With LDA, we obtain for NbNi₆Ga (P6̄m2) an electronic density of states near the Fermi level (within about 0.2 eV) of 0.439 states/eV per atom.
With r²SCAN, we obtain for CsNa₂ScP₂O₈ (P3̄m1) a wavenumber of the lowest-lying optical phonon at the Brillouin zone centre (negative if imaginary) of -139.2 cm⁻¹.
Calculations on TaNb3As4O4 (Cm) with r²SCAN yield a calculated bandgap energy of 0.0 eV.
Calculations on InGa₃Te₂Se₂ (R3m) (+0.5% biaxial strain parallel to (0001)) with r2SCAN+D3(BJ) yield a strain along the (0001) plane normal of -0.357 %.
Calculations on chalcopyrite CdGeP2 (I-42d) (-1% biaxial strain in the (110) plane) with r²SCAN yield a calculated bandgap energy of 1.3 eV. Measurements on unstrained CdGeP2 (I-42d) find a band gap of 1.8 eV.
With LDA, we obtain for Te₂As₂S (R3̄m) a CBM effective mass of 0.09 m0.
With r²SCAN, we obtain for MgK2ZnH5F (I4mm) (remark: doubtful: the cell and its end members may not have kept one structure) a formation energy referenced to the Fm3̄m phases of MgK₂ZnF₆ and MgK₂ZnH₆ of -10.22 meV atom⁻¹.
Calculations on MgNiSi (P4/nmm) with LDA yield an electronic density of states near the Fermi level (within about 0.2 eV) of 0.490 states/eV per atom.
With optPBE-vdW, we obtain for RbZnP (P4/nmm) a VRH shear modulus G of 13.53 GPa, an E_VRH of 34.68 GPa, an elastic stiffness coefficient c11 of 61.23 GPa, an elastic stiffness coefficient c12 of 21.50 GPa, an elastic stiffness coefficient c13 of 14.89 GPa and an elastic stiffness coefficient c33 of 30.17 GPa.
With HSE06+D3(BJ), we obtain for Pd5SnSe2 (I4/mmm) a ΔE_f of -0.5 eV per atom.
Calculations on YTiAl4 (F-43m) with PBEsol+DMFT yield a largest screened d-shell local moment in the paramagnetic phase of 0.290 μ_B, a largest instantaneous d-electron local moment of 1.680 μ_B and a quasiparticle mass enhancement of 1.195.
With PBEsol, we obtain for HfVW (P3m1) a wavenumber of the lowest-lying optical phonon at the Brillouin zone centre (negative if imaginary) of 112.6 cm⁻¹, a phonon contribution to the basal-plane electrical resistivity at 300 K of 41.90 μΩ cm, a phonon-limited electrical resistivity ρ_c at 300 K of 26.30 μΩ cm, a λ of 0.887 and an electron mean free path (EMFP) at 300 K of 3.028 nm.
Calculations on NbPtS₂Se₂ (P3̄m1) with r2SCAN+D3(BJ) yield a volume per atom of 21 Å³ per atom.
With MACE-MPA-0 (machine-learned potential), we obtain for Cs₂KCuF₆ (Fm3̄m) (-2.4% biaxial strain parallel to (111)) a wavenumber of the lowest-lying optical phonon at the Brillouin zone centre (negative if imaginary) of 55.03 cm⁻¹.
Calculations on Ba₃Ga₂WO₉ (P3̄m1) with PET-OMat-S+D3(BJ) (machine-learned potential) yield a bulk modulus B of 134 GPa.
With PBEsol, we obtain for Cs₄BiAsSb₄ (Fmm2) (remark: doubtful: the gap is so narrow that the bands may be inverted) a CBM effective mass of 0.45 m0.
Calculations on LiI (P3̄m1) with RS-DDH yield a calculated lowest direct bandgap of 6.452 eV. As measured, LiI (NaCl structure, Fm-3m) has a band gap of 6.1 eV.
Calculations on Zn₂In₂O₅ (R3m) with MACE-MPA-0 (machine-learned potential) yield a bulk modulus B of 134 GPa.
With HISS, we obtain for Cu2Ga2Se3S (C2) a calculated bandgap energy of 2.2 eV. In experiments on CuGaS0.5Se1.5 (alloy, I-42d), the optical gap is 1.67 eV (absorption).
Calculations on Zn₃SSeTe (Cm) (shear strain of +2.25% between the [001] and [010] directions) with PBEsol yield a calculated lowest direct bandgap of 1.051 eV.
With SevenNet-l3i5 (machine-learned potential), we obtain for ScZrInGa (P4mm) (remark: doubtful: it relaxed to a cell whose proportions differ from the given one's by over 8%) an elastic stiffness coefficient c44 of 25.90 GPa, a Voigt-Reuss-Hill Poisson ratio ν_VRH of 0.377, an aggregate compressional wave velocity V_P of 4.206 km/s, a polycrystalline shear wave velocity of 1.868 km/s and a θ_D^el of 228.3 K.
With PBEsol, we obtain for Ta₃NbNi₂ (Fmm2) a ΔE_f of -0.2 eV per atom.
With optB88-vdW, we obtain for IrCu (R-3m) a volume per atom of 14 Å³ per atom.
With r2SCAN+D3(BJ)-ATM, we obtain for Cu₂PS₄ (I4̄2m) an electronic density of states near the Fermi level (within about 0.2 eV) of 0.899 states/eV per atom.
Calculations on Mo₂SSe₂Te (R3m) (+2.4% equibiaxial strain in (0001), other strain components zero) with r2SCAN+D3(BJ) yield an E(ε) − E(0) of 16.20 meV atom⁻¹ and a mean in-plane stress (negative in compression) of 4.950 GPa.
Calculations on Li2PbGeS4 (I-42m) (+1.2% uniaxial strain along [001]) with HSE06 yield a calculated bandgap energy of 3.0 eV. In experiments on unstrained Li2PbGeS4 (tetragonal, I-42m), the band gap is 2.41 eV.
With GFN1-xTB (tight binding), we obtain for SnSi₃ (P3m1) (at 4 GPa) a volume per atom of 23 Å³ per atom.
Calculations on VWMo₂S₆Se₂ (P1) with r2SCAN+D3(BJ)-ATM+SOC (remark: doubtful: it includes the strain energy of another functional's geometry) yield a formation energy referenced to the Cm phases of WMoS₃Se and VMoS₃Se of -0.481 meV atom⁻¹.
With r²SCAN, we obtain for K₂HgSnSe₄ (I4̄2m) (+3% biaxial strain parallel to (001)) a wavenumber of the lowest-lying optical phonon at the Brillouin zone centre (negative if imaginary) of 34.57 cm⁻¹.
With PBEsol, we obtain for MnHfF₆ (P1̄) a polycrystalline shear wave velocity of 2.386 km/s and a θ_D^el of 304.7 K.
With r²SCAN, we obtain for Al₂B₃N₅ (I4̄m2) (-1% biaxial strain parallel to (100)) a volume per atom of 7 Å³ per atom.
With HISS, we obtain for AgCd₂InO₄ (I4̄2m) a CBM effective mass of 0.24 m0.